Computed values

When HfTiSi2C4 (P3m1) is calculated with DFT-r2SCAN, the harmonic average of the effective mass of holes over crystal directions is 1.363 m0 and the 50th-percentile optical transition energy is 4.242 eV. We ran rev-vdW-DF2 on α-SnSe (uniaxial [001] strain of +0.75%) and found that its average volume per atom is 27 Å3/atom. Measurements on unstrained SnSe (Fm-3m) find a volume of 27.27 Å³/atom (diffraction). When intermetallic Pd₂Bi (Cmc2₁) is calculated with HSEsol, the average volume per atom is 18 Å3/atom. We ran DFT-PBEsol on In₃GaAs₂Sb₂ (Pmm2) (uniaxial [010] strain of -0.5%) and found that its calculated band gap E_g is 0.0 eV. When intermetallic Mn₂Ir₅Rh₅ (Pmmm) is calculated with DFT-r2SCAN, the density of states within about 0.4 eV of the Fermi energy is 0.950 states/eV per atom, the spin polarisation of the electronic states near the Fermi level is 26.49 % and the largest local magnetic moment (spin contribution) is 3.463 μB. We ran rev-vdW-DF2 on IrSe2 (R-3m) and found that its mean magnitude of the group velocity on the Fermi surface is 3.000 10⁵ m/s. We ran DFT-r2SCAN on Fe3As2O8 (P-1) (-1% biaxial strain in the (001) plane) and found that its largest local magnetic moment (spin contribution) is 3.474 μB, its strain energy is 1.463 meV/atom and its mean biaxial stress (tension positive) is -1.789 GPa. We ran AM05 on Rh₃ReAs₄ (rhodium rhenium arsenide) (Pm) and found that its heat of formation is -0.3 eV per atom. We ran DFT (LDA) on KGa6 (Pm-3m) and found that its average volume per atom is 30 Å3/atom. We ran MGGAC on C₁₀H₁₂N₂O₈S₂ (P1̄) (at 1.5 gigapascals) and found that its calculated minimum direct band gap is 4.289 eV. We ran GAM on intermetallic TaNb₂W₄Cu (R3̄m) and found that its heat of formation is 0.2 eV per atom. We ran DFT-PBEsol on Na₂LiSbSe₄ (I4̄) (remark: doubtful: it relaxed to a cell whose proportions differ from the given one's by over 8%; without LO-TO splitting) and found that its highest phonon wavenumber at q = 0 (without LO–TO splitting) is 382 cm-1.